Calculated properties

Q: What does r2SCAN+rVV10 give for Ta5Co intermetallic (C2/m, No. 12)?
A: The volume is 17 Å³ per atom.

In the lab, SrAg5 (P6/mmm) at ambient pressure shows a volume of 21.47 Å³/atom (diffraction).
Task: estimate the PET-OMat-S (machine-learned potential) result for SrAg5 intermetallic (F-43m, No. 216) (external pressure of 1.5 GPa).
Answer: volume 21 Å³ per atom